First-principles data

monoclinic BaGe₃Te₄ (Pm, no. 6), +0.75% biaxial strain in the (100) plane
functional: PET-OMat-S (machine-learned potential)
atomic volume: 32.9 A^3/atom

WC-type vanadium(IV) carbide
functional: DFT (LDA)
atomic volume: 8.9 A^3/atom
experiment: VC (Fm-3m): volume 9.14 Å³/atom (diffraction)

monoclinic C₁₈H₈N₄O₂ (C2/m, no. 12), at 4 GPa
functional: r2SCAN+D3(BJ)
atomic volume: 8.3 A^3/atom
experiment: C18H8N4O2 (C2/m) at ambient pressure: volume 10.04 Å³/atom (296 K, diffraction)

trigonal VNb₃C₂N₂ (P3m1, no. 156)
functional: hybrid DFT (HSE06)
atomic volume: 10.4 A^3/atom

stannite-type Cu₂CdSnTe₄, -1.2% biaxial strain in the (110) plane
functional: DFT-PBEsol
atomic volume: 28.9 A^3/atom

orthorhombic dilithium metasilicate (Cmc2₁, no. 36)
functional: DFT (r2SCAN)
atomic volume: 9.7 A^3/atom
experiment: volume 9.84 Å³/atom (diffraction)

orthorhombic Ca₂Pt₂Li (Immm, no. 71)
functional: DFT-PBEsol
atomic volume: 20.3 A^3/atom

Cu2O (Imma), -0.5% biaxial strain in the (010) plane
functional: DFT-PBEsol
atomic volume: 12.4 A^3/atom
experiment: unstrained Cu2O (Pn-3m): volume 12.97 Å³/atom (diffraction)

monoclinic Ca₂RhZnO₆ (C2/m, no. 12)
functional: PET-OMat-S (machine-learned potential)
atomic volume: 11.9 A^3/atom

rhombohedral cadmium carbodiimide (R3̄m, no. 166), -2.4% biaxial strain in the (0001) plane
functional: DFT (r2SCAN)
atomic volume: 12.9 A^3/atom
experiment: unstrained CdCN2 (R-3m): volume 13.10 Å³/atom (diffraction)

monoclinic Ir₂Ni₂Ge₃Si (Pm, no. 6)
functional: PET-OMat-S (machine-learned potential)
atomic volume: 14.7 A^3/atom

Fr9SbAs2 (Immm)
functional: DFT (r2SCAN)
atomic volume: 49.4 A^3/atom

COSe (R3m)
functional: HSE06+D3
atomic volume: 25.7 A^3/atom

trigonal CsK₅P₂ (P3m1, no. 156)
functional: DFT-PBEsol
atomic volume: 35.9 A^3/atom

monoclinic tellurium (P2₁, no. 4)
functional: rev-vdW-DF2
atomic volume: 36.4 A^3/atom
experiment: Te (P3221): volume 33.77 Å³/atom (diffraction)

trigonal Ni₃CuAl₂ (P3m1, no. 156), +1.2% biaxial strain in the (11-20) plane
functional: EAM (force field)
remark: doubtful: it relaxed to a cell whose proportions differ from the given one's by over 8%
atomic volume: 13.0 A^3/atom

Sb2Te3 (R-3c)
functional: B1WC
atomic volume: 34.3 A^3/atom
experiment: Sb2Te3 (R-3m): volume 31.97 Å³/atom (302 K, diffraction)

rhombohedral MnBO₃ (R3̄c, no. 167)
functional: PET-OMat-S (machine-learned potential)
atomic volume: 9.4 A^3/atom

AgBiSiSe4 (I-4)
functional: MS2
atomic volume: 27.3 A^3/atom

rhombohedral AgCu₂Sn₄ (R3̄m, no. 166)
functional: DFT-PBEsol
atomic volume: 20.8 A^3/atom

C6H18SSi2 (C2/c), at 4 GPa
functional: HSE06+D3
atomic volume: 8.0 A^3/atom
experiment: C6H18SSi2 (C2/c) at ambient pressure: volume 10.43 Å³/atom (100 K, diffraction)

cubic FeCo₃ (Pm3̄m, no. 221)
functional: EAM (force field)
atomic volume: 11.3 A^3/atom

YGeTaO6 (P312)
functional: DFT (r2SCAN)
atomic volume: 12.2 A^3/atom

ZrIr2Co (P4/mmm)
functional: DFT (r2SCAN)
atomic volume: 14.6 A^3/atom

tetragonal NaCaIrH₆ (P4/nmm, no. 129)
functional: MACE-MPA-0 (machine-learned potential)
atomic volume: 10.7 A^3/atom

cubic LiMgCoPb (F4̄3m, no. 216)
functional: DFT-PBEsol
atomic volume: 15.8 A^3/atom

monoclinic GaSb₃S₃Te₃ (Pm, no. 6), -1.5% uniaxial strain along [010]
functional: r2SCAN+D3(BJ)
atomic volume: 27.3 A^3/atom

rhombohedral NaSnAs (R3̄m, no. 166)
functional: rev-vdW-DF2
atomic volume: 26.1 A^3/atom

monoclinic C₅RuSe₅ (C2/c, no. 15), at 2 GPa
functional: r2SCAN+rVV10+SOC
atomic volume: 21.9 A^3/atom

orthorhombic Zr₃Se (Cmcm, no. 63)
functional: DFT (r2SCAN)
atomic volume: 20.8 A^3/atom

tetragonal Pb₂SnSiP₄ (I4̄, no. 82)
functional: MS0
atomic volume: 25.3 A^3/atom

tetragonal Ba₄Ir₄Ga₂SiGe (I4mm, no. 107)
functional: DFT-PBEsol
atomic volume: 25.3 A^3/atom